* La2ThO4Te (P4/mmm): DFT-r2SCAN energy of formation -3.62 eV/atom
* 1T-ZrSe2: rev-vdW-DF2 theoretical least direct gap 1.00 eV; vs measured: smallest direct gap = 1.61 eV
* Rh2LaGe (No. 63): DFT-r2SCAN density 8.85 g/cm³, energy above competing phases -38 meV/atom, cohesive energy 5.60 eV/atom, states at Fermi level 0.42 per eV per atom
* alpha-Sr2P2O7(013): r²SCAN+rVV10 surface energy 0.90 J/m2